[PBEsol] monoclinic ordered Mg₀.₅Zn₀.₅Se in Cm, ε_biax = +1.6% in the (100) plane, all other strains zero: harmonic mean of the directional hole effective masses = 0.428 m₀, strain energy per atom = 4.461 meV/atom, average in-plane stress (σ_xx + σ_yy)/2 (tensile > 0) = 1.886 GPa
[PBEsol] monoclinic NbO₁₀Sb₂Ta in Pm, (001) biaxial strain, ε = -1.2%: strain energy per atom = 3.093 meV/atom, average in-plane stress (σ_xx + σ_yy)/2 (tensile > 0) = -2.486 GPa
[PBEsol] orthorhombic GeO₆Si₂ in C222: CBM effective mass = 0.65 m₀
[PBE] monoclinic GeO₈Ti₂Zr in P2, uniaxial strain ∥ [010]: +1.5%: CBM effective mass = 1.09 m₀
[PBEsol] W3Mn3B4 in Amm2, +1% uniaxial strain along [001]: volume = 10.0 Å^3/atom
[PBE+D3(BJ)] Zn2InAl3O8 in Cm, -4.5% biaxial strain in the (100) plane, other dimensions held: CBM effective mass = 0.33 m₀
[PBE] tetragonal O₂Zr in P4₂/nmc, (110) biaxial strain, ε = -2.4%: CBM effective mass = 0.77 m₀
[PET-OMAD-S+D3(BJ) (machine-learned potential)] rhombohedral InTe in R3m: volume = 32.6 Å^3/atom; vs expt.: InTe (Fm-3m): volume 29.22 Å³/atom (diffraction)